revTPSS run on Ge4SSe2Te (P4/mmm) finished: volume per atom = 22.6 Å3/atom
DFT-r2SCAN run on Mg₂NaRbP₂ (P4mm, tetragonal) finished: volume per atom = 25.1 Å3/atom
optB88-vdW run on AgCa (Cmcm, orthorhombic) finished: volume per atom = 26.4 Å3/atom [observed: volume = 27.05 Å³/atom (diffraction)]
DFT-r2SCAN run on wolframite-type GaTaO4 (P2/c), +0.5% uniaxial strain along [100] finished: volume per atom = 10.6 Å3/atom
DFT (LDA) run on B11 TiAu (P4/nmm) finished: volume per atom = 16.1 Å3/atom [observed: TiAu (Pm-3m): volume = 17.23 Å³/atom (diffraction)]
DFT-r2SCAN run on ScFrSe₂ (P6₃/mmc, hexagonal) finished: volume per atom = 30.1 Å3/atom
DFT-r2SCAN run on Pd₄PtTa (P2/m, monoclinic) finished: volume per atom = 15.3 Å3/atom
MACE-MPA-0 (machine-learned potential) run on ZnCs₂F₅ (P4/mmm, tetragonal), +2% equibiaxial strain in (001) finished: volume per atom = 25.6 Å3/atom
DFT (LDA) run on 3R graphite (carbon) (remark: doubtful: it relaxed to a cell whose proportions differ from the given one's by over 8%) finished: volume per atom = 8.0 Å3/atom [observed: volume = 8.74 Å³/atom (diffraction)]
DFT-HSE06 run on AlRuMo₂ (Immm, orthorhombic) finished: volume per atom = 14.3 Å3/atom
DFT-PBEsol run on strontium hafnate (Cmcm, orthorhombic) finished: volume per atom = 13.3 Å3/atom
r2SCAN+rVV10 run on RuCoAl (Cmcm) finished: volume per atom = 12.8 Å3/atom